Simulation summary

According to HSE06, CdAu5Al (space group P4/mmm, No. 123) has a DOS near EF (about ±0.2 eV) of 0.289 states/eV per atom. At the PBEsol level, Ag2PbO2 (space group C2/c) (-1.2% biaxial strain in the (010) plane) shows a static relative permittivity of 13. According to PBEsol, Nb6CN5 (space group Amm2, No. 38) has an elastic Debye temperature θD of 701.9 K. At the r2SCAN level, NbCu2 (space group I4/mmm, No. 139) shows a DOS near EF (about ±0.2 eV) of 0.697 states/eV per atom, an average band velocity magnitude at EF of 5.878 10⁵ m/s, a direction-averaged Drude plasma frequency of 7.308 eV, an unscreened plasma energy in the basal plane of 7.803 eV, a Drude plasma energy ħω_p along the c axis of 6.200 eV and a ρ0λ averaged over transport directions of 5.936 10⁻¹⁶ Ω m². According to r2SCAN, BaMg5P4 (space group P-3m1, No. 164) has a ΔEf of -0.9 eV atom⁻¹. At the N12-SX level, MgLaCuZn (space group F-43m, No. 216) shows a computed band-gap energy of 0.0 eV. At the r2SCAN level, ordered In0.5Ga0.5As0.5Sb0.5 (space group P4mm, No. 99) (+1.5% biaxial strain parallel to (001)) shows an out-of-plane strain normal to (001) of -0.887 %. According to PET-OMAD-S (machine-learned potential), CaTlInBr2Cl2 (space group Cm, No. 8) has an average volume per atom of 31 Å^3/atom. According to PBEsol, Gd3YO4F4 (space group Cm, No. 8) has a polycrystalline longitudinal elastic wave velocity vl of 5.556 km s⁻¹, a transverse acoustic velocity vT in polycrystalline form of 2.962 km s⁻¹ and an elastic Debye temperature θD of 414.7 K. According to RS-DDH, LuYTl2Te3S (space group Pm, No. 6) (at the lattice parameters of LaYTl2Te3S) has a computed band-gap energy of 1.7 eV. According to r2SCAN, ordered MgSnSe1.5Te0.5 (space group Cm, No. 8) has a computed band-gap energy of 0.6 eV. According to HSE06, L12 ScIr3 (space group Pm-3m) has an average volume per atom of 15 Å^3/atom. According to r2SCAN, ordered ZnSiP0.5As1.5 (space group C2, No. 5) (+3% biaxial strain parallel to (001)) has a unit cell dimension a of 12.48 angstrom, a lattice constant b of 5.724 angstrom, a lattice parameter c of 5.448 angstrom, a mass per unit volume of 4.250 g/cc, a mean nearest-neighbour distance of 2.359 angstrom and a minimum first-shell coordination distance d_min of P of 2.308 angstrom. According to PBEsol, CoRh4Ti5 (space group P4/mmm, No. 123) has a ΔEf of -0.7 eV atom⁻¹. According to r2SCAN, double perovskite LiLa2NbO6 (+0.5% biaxial strain parallel to (001)) has a unit cell dimension a of 5.648 angstrom, a lattice constant b of 5.806 angstrom, a lattice parameter c of 9.697 angstrom, a mass per unit volume of 6.063 g/cc, a mean nearest-neighbour distance of 2.085 angstrom and a minimum first-shell coordination distance d_min of Nb of 1.986 angstrom. Measurements on LiLa2NbO6 (P21/c) find a = 5.616, b = 5.767 Å (293 K, neutron powder diffraction, on the paper's own axes). According to r2SCAN, TiV3O6 (space group R3, No. 146) has a softest optical mode frequency at q = 0 (negative if unstable) of 204.2 cm^-1. According to r2SCAN, Ti3Zn2Cd (space group Cmmm, No. 65) has a mass per unit volume of 6.502 g/cc, a mean nearest-neighbour distance of 2.809 angstrom, a unit cell dimension a of 4.034 angstrom, a lattice constant b of 12.06 angstrom, a lattice parameter c of 4.061 angstrom and a ⟨d⟩ from the Cd site to its 12 NNs of 2.878 angstrom. According to HSE06, In3Al4P7 (space group R3m, No. 160) has a computed Eg^dir of 2.540 eV. At the r2SCAN level, ordered ZnS0.5Te0.5 (space group P3m1, No. 156) (remark: without LO-TO splitting) shows a highest-frequency Γ mode without LO–TO splitting of 328 cm^-1. According to PBEsol, Fe3Al2Ge (space group P-3m1) has a computed band-gap energy of 0.0 eV. According to PBEsol, ordered In0.5Al0.25Ga0.25Te (space group I-42m, No. 121) has a DOS near EF (about ±0.2 eV) of 0.145 states/eV per atom. At the PBEsol level, ScSbO4 (space group Cmmm) (+1.6% uniaxial strain along [010]) shows a softest optical mode frequency at q = 0 (negative if unstable) of 116.9 cm^-1, an orientation-averaged phonon thermal conductivity at 300 K of 27.25 W m-1 K-1 and an isotropic average of the lattice thermal conductivity tensor at 300 K in the absence of isotopic disorder of 27.38 W m-1 K-1. According to PBEsol, isokite (CaMgPO4F) (remark: without LO-TO splitting) has a highest-frequency Γ mode without LO–TO splitting of 1043 cm^-1. According to PET-MAD-S 1.6 (machine-learned potential), Na2PdH6 (space group Fm-3m, No. 225) (+1% [001] uniaxial strain) has an average volume per atom of 11 Å^3/atom. According to PBEsol, PtGeSTe (space group C2/m, No. 12) has a DOS near EF (about ±0.2 eV) of 0.491 states/eV per atom. At the SevenNet-l3i5+D3(BJ) (machine-learned potential) level, LuSc3C2F4 (space group Cm, No. 8) shows a bulk modulus B0 of 79 GPa. At the HSE06 level, HgSbAs (space group P3m1, No. 156) shows a ΔEf of 0.0 eV atom⁻¹. At the PBEsol level, zircon-type YAsO4 (space group I41/amd) shows an orientation-averaged phonon thermal conductivity at 300 K of 11.50 W m-1 K-1, a lattice thermal conductivity κ⊥ (normal to c) at 300 K of 9.563 W m-1 K-1, a κL,c(300 K) of 15.36 W m-1 K-1 and an isotropic average of the lattice thermal conductivity tensor at 300 K in the absence of isotopic disorder of 11.51 W m-1 K-1. At the vdW-DF2 level, low-pressure Mg3BN3 shows an average volume per atom of 13 Å^3/atom. As measured, it has a volume of 12.46 Å³/atom (diffraction). According to PBEsol, rock salt LaO ((001) plane strained biaxially by +3%, remaining dimensions unchanged) has a phonon contribution to the basal-plane electrical resistivity at 300 K of 20.31 micro-ohm cm, a c-axis electron-phonon resistivity at 300 K of 19.14 micro-ohm cm, a total EPC strength λ of 0.667 and a mean free path le of conduction electrons at 300 K of 4.812 nm. As measured, unstrained LaO (Fm-3m) has an electron–phonon coupling constant of 0.68 (polycrystal, by McMillan's formula, McMillan equation). As measured, unstrained LaO (NaCl type, Fm-3m) has a resistivity of 270 μΩ cm (300 K). At the HLE16 level, Sr2Pb3GeSb3As (space group Cm, No. 8) (remark: doubtful: the gap is so narrow that the bands may be inverted) shows a hole eff. mass (directional harmonic avg.) of 0.478 m_0. According to r2SCAN+rVV10, SrPdRuGe2 (space group I-4m2) has a ΔEf of -0.7 eV atom⁻¹.